First-principles data

r2SCAN, of the electrons alone, at long wavelengths gives SrTiSiO5 [C2/c] a refractive index of 2.032 and a birefringence of 0.227.

r2SCAN+rVV10, from the optical spectrum predicts that 1T-NbSe2 has a plasma energy of the free electrons of 4.15 eV. In experiments on NbSe2 (P63/mmc), the plasma energy is 2.71 eV (in the basal plane, from the integrated optical conductivity, on a single crystal).

DFT (r2SCAN) predicts that BaSm2NiO5 [Immm] has a volume of 14 Å³ per atom. Experiment gives it a volume of 14.36 Å³/atom (diffraction).

r2SCAN+rVV10 gives CsCu2I3 [Cmcm] a formation energy of -0.7 eV per atom.

r2SCAN+D4 gives LiAuS [Fddd] a density-of-states mass of the electrons of 0.23 mₑ, an electrons' least distance to the next band, among the states near their edge of 0.72 eV, an electron mass in the lightest direction of 0.17 mₑ, an electron mass in the heaviest direction of 0.42 mₑ, an electrons' distance to the next band at their edge of 0.81 eV and a density-of-states mass of the holes of 1.40 mₑ.

PBEsol, harmonic gives Li2NiH4 [I4/mmm] a lowest optical phonon at Γ (negative if imaginary) by PBEsol of 232 cm⁻¹, a highest phonon at Γ without the LO shift by PBEsol of 1700 cm⁻¹, a lowest phonon among the waves that double the cell (negative if imaginary) by PBEsol of 84 cm⁻¹, a most imaginary phonon (negative, or 0 if there is none) by PBEsol of 0 cm⁻¹, a top of the phonon spectrum by PBEsol of 1755 cm⁻¹ and a mean phonon frequency by PBEsol of 663 cm⁻¹.

optB86b-vdW gives TlBiS2 [P-6m2] a calculated least direct gap of 0.49 eV. Experimentally, TlBiS2 (R-3m) has a band gap of 0.4 eV.

linear response in PBEsol predicts that ReO2I2 [I4/mmm] has an electron-phonon coupling λ of 0.82.